Within anisotropic Eliashberg theory in PBEsol, cadmium polonide (CdPo) in Fm-3m is found to have a superconducting critical temperature T_c (anisotropic Migdal–Eliashberg) of 4.7 K.

Ba2TiSnO6 in Fm-3m was studied in r²SCAN, where its magnetization M equals 0.00 μB/atom.

Within r2SCAN+rVV10, cuprous selenide (Cu2Se) in P4_32_12 is found to have a V/N of 16.1 Å³ per atom. When Cu2Se (F-43m) is measured, the volume is 16.60 Å³/atom (diffraction).

Within r2SCAN, of the electrons alone, at long wavelengths, Ba4PdTe3 in Im-3m is found to have a birefringence magnitude of 0.000 and a refractive index n of 3.356.

Within phonons alone in PBEsol, at 300 K, NaZr2CO2 in P-3m1 is found to have an electron mean free path at room temperature of 7.6 nm.

Na4Ag2Se3 in Immm was studied in HSE, where its V/N equals 24.4 Å³ per atom.

Within Boltzmann equation in r2SCAN, LuPaO4 in P4/mmm (temperature: 300) is found to have a κ_l,avg at room temperature (r²SCAN) of 10.4 W/mK.

dicesium molybdate (Cs2MoO4) in Fddd was studied in r²SCAN, where its theoretical E_gap equals 5.01 eV.

bismuth niobate (BiNbO4) in C2/c was studied in HSE, where its theoretical E_gap equals 3.66 eV. In experiments on BiNbO4 (phase not stated), the band gap is 3.5 eV.

CsZnI3 in P-1 was studied in r2SCAN, of the electrons alone, at long wavelengths, where its refractive index n equals 1.782 and its birefringence magnitude equals 0.065.

Sb2O3 in P42/nmc was studied in r²SCAN, where its high-frequency dielectric constant equals 5.49.

Within r2SCAN+rVV10, lithium hexafluorophosphate (LiPF6) in R-3 is found to have an energy above the lowest-energy combination of other phases of 45 meV atom⁻¹.